Simulation summary

When Nb2O5 (I4/mmm) is calculated with PBE, the volume is 19.0 Å^3/atom. In experiments on Nb2O5 (C2/c), the volume is 11.91 Å³/atom (diffraction).